DFT results

crystal, space group, system, theory, remark, result, experiment
orthorhombic ordered Hf0.25Zr0.25Ti0.5Si2, C222, -, AM05, -, DOS within ~0.4 eV of EF 0.341 states/eV per atom, -
ordered GaSe0.125S0.875, -, 2D slab, GGA-PBEsol, doubtful, conduction band minimum below the vacuum level 3.78 eV, -
SnS2, Fd-3m, -, GGA-PBE, -, calculated VBM–CBM gap 1.21 eV, "SnS2 (berndtite, P-3m1): band gap 2.1 eV"
Li3In, Fm-3m, "(110) surface, 4.7 Å film", GGA-PBE, -, WF 3.13 eV, -
monoclinic In3AlGa2P3As3, Cm, -, GGA-PBEsol, -, cell parameter a 7.044 Å; length of lattice vector b 12.22 Å; unit-cell edge length c 7.096 Å, -
monoclinic BiSbSTe2, Cm, "(0 1 0) surface, 8.4 Å thick layer", HSE06+D3(BJ), -, calculated minimum direct band gap 1.088 eV, -
chalcopyrite ZnSnAs2, I-42d, "(110) surface, 4.1 Å film", HSE, -, calculated VBM–CBM gap 1.56 eV, bulk ZnSnAs2 (I-42d): band gap 0.7 eV
trigonal HfSSe, P3m1, "antimony-on-hafnium substitution, 1 out of 9", PBE+D3(BJ), -, calculated largest eigenvalue gap in the neighborhood of the Fermi level 0.682 eV; calculated gap between the highest occupied and lowest unoccupied levels 0.000 eV, -
rocksalt PbSe, Fm-3m, "gallium-on-lead substitution, 1 out of 16", r2SCAN+rVV10, -, calculated gap between the highest occupied and lowest unoccupied levels 0.000 eV, -
Mo2CuAl5, P4/mmm, "neutral Al-on-Mo antisite (next to 12 Al), 32-atom cell", GGA-PBE, -, average outward displacement of the defect's nearest neighbors 0.035 Å; maximum host-atom displacement 0.156 Å, -
trigonal ordered Mg0.5Cd0.5S0.5Se0.5, P3m1, "silver-on-cadmium substitution, 1 out of 9", GGA-PBEsol, -, cell parameter a 4.163 Å; unit-cell edge length c 6.722 Å; average of the 4 shortest interatomic distances from the doping site 2.524 Å; relative variation of the volume per atom -0.485 %, -
trigonal Pt2Ga3, P-3m1, "neutral native gallium interstitial, supercell of 30 atoms, under platinum-rich conditions", PET-OMat-S (machine-learned potential), -, ΔEf 2.24 eV, -
Ti2NbN3, I4/mmm, "V substituting for Nb, 1 in 5", LDA, doubtful: it includes the strain energy of another functional's geometry, substitution energy E_sub -0.08 eV, -
AsPTe3, -, "neutral phosphorus vacancy in a sheet, 30-atom host supercell, chemical potentials taken from the elemental phases", revPBE+D3(BJ), doubtful: it includes the strain energy of another functional's geometry, ΔEf 1.63 eV, -
Hf2Ni2Al, P4/mbm, -, GGA-PBE, -, volume per atom 16.1 Å³ per atom, -
hexagonal RbAu4In6, P-6m2, "neutral gold-on-indium antisite defect (4-fold site), 33-atom supercell", r²SCAN, -, average outward displacement of the defect's nearest neighbors 0.063 Å; maximum host-atom displacement 0.124 Å, -
pyrochlore La2Zr2O7, -, -, r2SCAN+rVV10, -, B0 174 GPa, "bulk modulus 168 GPa (powder, synchrotron XRD in a diamond anvil cell)"
rhombohedral BiSbSeTe2, R3m, "phosphorus-on-selenium substitution, 1 out of 7", MACE-MPA-0+D3(BJ) (machine-learned potential), -, substitution energy E_sub 1.28 eV, -
InCu3O2, R-3m, -, GGA-PBE, -, B0 47 GPa, -
hexagonal VSe, P6_3/mmc, -, SevenNet-l3i5 (machine-learned potential), -, volume per atom 17.8 Å³ per atom, volume 16.59 Å³/atom (diffraction)
alpha-PbO2-type SnO2, -, -, HSE06@PBE, -, calculated VBM–CBM gap 2.61 eV, "SnO2 (Pbcn): band gap 3.74 eV (film, optical transmission)"
4H-Cu, -, -, PBE+D4, -, DOS within ~0.2 eV of EF 0.313 states/eV per atom; average electron speed at the Fermi level 9.823 10⁵ m/s, -
diamond cubic Si, Fd-3m, "(1 1 1) surface, H-terminated 12.6 Å slab", r²SCAN, -, conduction band minimum below the vacuum level 3.71 eV, -
orthorhombic ordered Ta1.5Nb0.5CrC3, Pmm2, -, PET-OMat-S (machine-learned potential), -, heat of formation -0.31 eV per atom, -